Within PET-MAD-S 1.6+D3(BJ) (machine-learned potential), P4S5Se (Cm) (external pressure of 2 GPa) is found to have a volume of 19 Å³ per atom. A15 Cr3Ge (biaxially strained by -2% in the (001) plane) was studied in DFT (PBE), where its calculated density equals 8.099 g/cm3, its mean nearest-neighbor separation equals 2.327 angstrom, its shortest Cr–neighbor distance in the first coordination shell equals 2.236 angstrom, its maximum distance from Cr to its first-shell neighbors equals 2.817 angstrom and its out-of-plane strain ε⊥ for the (001) orientation equals 1.272 %. In the lab, unstrained Cr3Ge (cubic, Pm-3n) shows a density of 7.68 g/cm³ (theoretical). Within DFT (PBEsol), rock-salt NZr (remark: doubtful) is found to have a DOS within ~0.2 eV of EF of 0.317 states/eV per atom. Within AM05, SnGeBi2Sb2Te8 (P2) (remark: doubtful: the gap is so narrow that the bands may be crossed or inverted) is found to have a calculated lowest direct band-gap energy E_dir of 0.133 eV. Within WC, cubic CdTe (lattice parameters set to HgTe values) is found to have a modulus of rigidity (Hill average) of 14.62 GPa, a Young's modulus (Voigt–Reuss–Hill average) of 38.87 GPa, an elastic tensor component C11 of 49.97 GPa, an elastic tensor component C12 of 32.01 GPa and an elastic tensor component C44 of 20.27 GPa. Experimentally, CdTe (F-43m) has a C44 of 20.2 GPa (at room temperature, on a single crystal). Experimentally, unstrained CdTe (F-43m) has a shear modulus of 14 GPa (polycrystal, 298 K), a Young's modulus of 37.3 GPa and a C11 of 53.3 GPa (single crystal, 293 K, ultrasonic). Experimentally, unstrained CdTe (cubic, F-43m) has a C12 of 36.5 GPa (single crystal, 300 K, ultrasonic or resonance frequency). Within DFT (PBE), BrCuIn2Se3 (P1) (+2% [100] uniaxial strain) is found to have a maximum distance from Br to its first-shell neighbors of 2.754 angstrom and a mean transverse normal strain of -0.596 %. Within RPBE, Al2GaO6Sc (I-42m) is found to have a calculated band-gap energy of 2.1 eV. L12 LuAl3 (Pm-3m) (+2% biaxial strain in the (001) plane) was studied in DFT (PBEsol), where its volume equals 19 Å³ per atom. Within DFT (PBEsol), Hf2Zr3N5 (C2/m) (-1.2% biaxial strain in the (010) plane) is found to have a DOS within ~0.2 eV of EF of 0.314 states/eV per atom, an energy relative to the unstrained structure of 5.838 meV atom⁻¹ and a mean in-plane stress σ∥ (positive = tensile) of -6.606 GPa. Within DFT (PBE), BCErMn (P41) is found to have a formation energy per atom of -0.2 eV/atom. CSc3Sn (Pm-3m) was studied in SevenNet-l3i5 (machine-learned potential), where its volume equals 19 Å³ per atom. Within DFT-LDA, θ-Ni2Si (P63/mmc) is found to have a DOS within ~0.2 eV of EF of 0.547 states/eV per atom. Within r2SCAN meta-GGA, CdSSe3Zn3 (R3m) is found to have a formation energy per atom of -0.8 eV/atom. Within PET-OMat-S (machine-learned potential), AgAl2Cu4Ni (R3m) (-1.6% [11-20] uniaxial strain) is found to have a volume of 13 Å³ per atom. Within DFT (PBEsol), a 2D sheet of S2V (uniaxial strain of +3% in the sheet plane, transverse to the shortest primitive vector) (remark: doubtful) is found to have a DOS within ~0.2 eV of EF of 0.426 states/eV per atom. Within rSCAN, S3Se2Zn5 (R3m) is found to have a calculated band-gap energy of 2.2 eV.